MoVTaP3 [P-6] by PET-OMAD-S (machine-learned potential) -> lowest Γ-point phonon frequency excluding acoustic modes (imaginary reported as negative) 169.5 1/cm
L10 CuNi [P4/mmm] by PET-OMAD-S (machine-learned potential) -> bulk elastic modulus 190 GPa
tiemannite (mercuric selenide) by DFT-PBEsol -> isotropic aggregate V_P 2.975 km s⁻¹, shear sound speed (polycrystalline) 1.344 km s⁻¹, elastic Debye temperature θ_D 146.9 K [experiment: Debye temperature 151 K]
graphite (carbon) [P6_3/mmc], at 4 GPa by GFN1-xTB (tight binding) -> cell volume per atom 7.8 A^3/atom [experiment: C (P63/mmc) at ambient pressure: volume 8.82 Å³/atom (diffraction)]
Sr2PbO3 [Immm] by DFT-r2SCAN -> N(E) within ~0.2 eV of E_F 0.133 states/eV per atom
ZnMgO2 [P3m1], +4.5% uniaxial strain parallel to [0001] by DFT-PBEsol (remark: doubtful) -> hole effective mass m_h* harmonically averaged over directions 0.750 m₀
AlInSb2 [P-4m2], -2.25% biaxial strain parallel to (001) by DFT-HSE06 -> computed E_g^dir 1.375 eV
Al2GaInN4 [I-4] by DFT-r2SCAN -> effective mass of electrons 0.23 m₀